[DFT (PBE)] dititanium carbide (Ti2C) [R-3m], (11-20) surface plane, film thickness 4.6 Å: near-Fermi-level density of states (DOS, window half-width ≈ 0.2 eV) = 1.190 states/eV per atom
[DFT (r2SCAN)] gamma-MoNi3: near-Fermi-level density of states (DOS, window half-width ≈ 0.2 eV) = 0.729 states/eV per atom
[DFT (PBEsol)] (100) Hf3Ge2 surface [P4/mbm], film thickness 10.6 Å: near-Fermi-level density of states (DOS, window half-width ≈ 0.2 eV) = 0.868 states/eV per atom
[vdW-DF] Ru2P [Fm-3m], (111) surface, 9.5 Å film: near-Fermi-level density of states (DOS, window half-width ≈ 0.2 eV) = 1.366 states/eV per atom
[DFT (PBEsol)] osmium diantimonide (OsSb2), (100) slab, ~9 Å thick, outermost Sb replaced by As: near-Fermi-level density of states (DOS, window half-width ≈ 0.2 eV) = 0.589 states/eV per atom
[DFT (r2SCAN)] HfPtGe2 [Pmn2_1]: near-Fermi-level density of states (DOS, window half-width ≈ 0.2 eV) = 0.337 states/eV per atom
[DFT (PBE)] NiPt [R-3m]: near-Fermi-level density of states (DOS, window half-width ≈ 0.2 eV) = 1.421 states/eV per atom, average Fermi velocity = 3.398 10⁵ m/s, spin polarization ratio near the Fermi energy = -67.87 %, largest atomic spin magnetic moment = 0.803 μ_B [measured: Ni0.5Pt0.5 (alloy, Fm-3m): ordered moment 0.28 μB (for Ni, magnetic diffuse neutron scattering)]
[WC] palladium monogermanide (PdGe), (001) slab, ~10 Å thick, outermost Ge replaced by Si (remark: doubtful): near-Fermi-level density of states (DOS, window half-width ≈ 0.2 eV) = 0.556 states/eV per atom
[DFT (LDA)] (11-20) Si3CGe2 surface [P3m1], film thickness 7.3 Å: near-Fermi-level density of states (DOS, window half-width ≈ 0.2 eV) = 0.232 states/eV per atom
[DFT (PBE)] elemental silver (Ag), (0001) slab, ~7 Å thick: near-Fermi-level density of states (DOS, window half-width ≈ 0.2 eV) = 0.288 states/eV per atom
[revPBE] Au2CdHfSn2 [R3m]: near-Fermi-level density of states (DOS, window half-width ≈ 0.2 eV) = 0.229 states/eV per atom
[PBEsol+D3(BJ)] face-centered cubic gold: near-Fermi-level density of states (DOS, window half-width ≈ 0.2 eV) = 0.281 states/eV per atom, average Fermi velocity = 13.48 10⁵ m/s
[DFT (r2SCAN)] (10-10) Sn3PtTe8 surface [P-3m1], film thickness 7.4 Å: near-Fermi-level density of states (DOS, window half-width ≈ 0.2 eV) = 0.335 states/eV per atom
[WC] dhcp Co [P63/mmc], (0001) surface, 4.0 Å film: near-Fermi-level density of states (DOS, window half-width ≈ 0.2 eV) = 0.770 states/eV per atom, spin polarization ratio near the Fermi energy = -56.86 %, largest atomic spin magnetic moment = 1.727 μ_B
[r2SCAN+SOC] MgAl5, (010) slab, thickness ≈ 7 Å, indexed as {110} in the underlying cubic cell, Zn substituted for the outermost Al (remark: doubtful): near-Fermi-level density of states (DOS, window half-width ≈ 0.2 eV) = 0.272 states/eV per atom
[DFT (PBE)] Ta2NbN3 [P-62m], (10-10) surface, 4.5 Å film: near-Fermi-level density of states (DOS, window half-width ≈ 0.2 eV) = 0.970 states/eV per atom
[DFT (PBEsol)] platinum (Pt), (111) slab, ~12 Å thick: near-Fermi-level density of states (DOS, window half-width ≈ 0.2 eV) = 2.095 states/eV per atom
[r2SCAN+rVV10] titanium monosilicide (TiSi) [Cmmm]: near-Fermi-level density of states (DOS, window half-width ≈ 0.2 eV) = 0.540 states/eV per atom, average Fermi velocity = 4.818 10⁵ m/s
[DFT (PBEsol)] TiNiGeSi [Pmn2_1]: near-Fermi-level density of states (DOS, window half-width ≈ 0.2 eV) = 0.329 states/eV per atom
[DFT (PBEsol)] NbMoN2 [P-6m2]: near-Fermi-level density of states (DOS, window half-width ≈ 0.2 eV) = 0.440 states/eV per atom, average Fermi velocity = 4.037 10⁵ m/s, polycrystalline shear modulus in the Voigt-Reuss-Hill approximation = 154.9 GPa, Young's modulus (Voigt–Reuss–Hill average) = 405.7 GPa, C11 = 609.5 GPa, C12 = 236.9 GPa
[SCAN] TaSSe [P63mc], sheet, 4 layers: near-Fermi-level density of states (DOS, window half-width ≈ 0.2 eV) = 0.741 states/eV per atom
[AM05] MgAl [Fd-3m] (remark: doubtful): near-Fermi-level density of states (DOS, window half-width ≈ 0.2 eV) = 0.501 states/eV per atom
[DFT (LDA)] (0001) delta-Al3Ni2 surface [P-3m1], film thickness 4.9 Å: near-Fermi-level density of states (DOS, window half-width ≈ 0.2 eV) = 0.342 states/eV per atom
[optB88-vdW] Ti2Cl3Br3 [R3], 2D form, 1-layer: near-Fermi-level density of states (DOS, window half-width ≈ 0.2 eV) = 0.774 states/eV per atom, spin polarization ratio near the Fermi energy = 100 %, largest atomic spin magnetic moment = 0.899 μ_B
[DFT (r2SCAN)] tantalum monocarbide (TaC), (110) slab, ~9 Å thick, outermost Ta replaced by V: near-Fermi-level density of states (DOS, window half-width ≈ 0.2 eV) = 0.397 states/eV per atom
[DFT (r2SCAN)] (11-20) Hf2CN surface [R-3m], film thickness 9.7 Å: near-Fermi-level density of states (DOS, window half-width ≈ 0.2 eV) = 0.350 states/eV per atom
[DFT (PBE)] (11-20) Hf2Zr2CN3 surface [R3m], film thickness 8.1 Å: near-Fermi-level density of states (DOS, window half-width ≈ 0.2 eV) = 0.414 states/eV per atom
[DFT (LDA)] (100) Ca2Au2Pb surface [P4/mbm], film thickness 11.7 Å (remark: doubtful): near-Fermi-level density of states (DOS, window half-width ≈ 0.2 eV) = 0.492 states/eV per atom
[DFT (LDA)] titania (TiO2), (110) slab, ~13 Å thick, outermost O replaced by Se (remark: doubtful): near-Fermi-level density of states (DOS, window half-width ≈ 0.2 eV) = 0.238 states/eV per atom
[DFT (PBE)] Pt2CuAl6 [P-3m1], (10-10) surface, 7.2 Å film: near-Fermi-level density of states (DOS, window half-width ≈ 0.2 eV) = 0.442 states/eV per atom
[DFT (PBE)] (11-20) NiTeSe surface [P3m1], film thickness 9.3 Å: near-Fermi-level density of states (DOS, window half-width ≈ 0.2 eV) = 0.499 states/eV per atom
[DFT (PBE)] Pb3C2Ge [P3m1]: near-Fermi-level density of states (DOS, window half-width ≈ 0.2 eV) = 0.240 states/eV per atom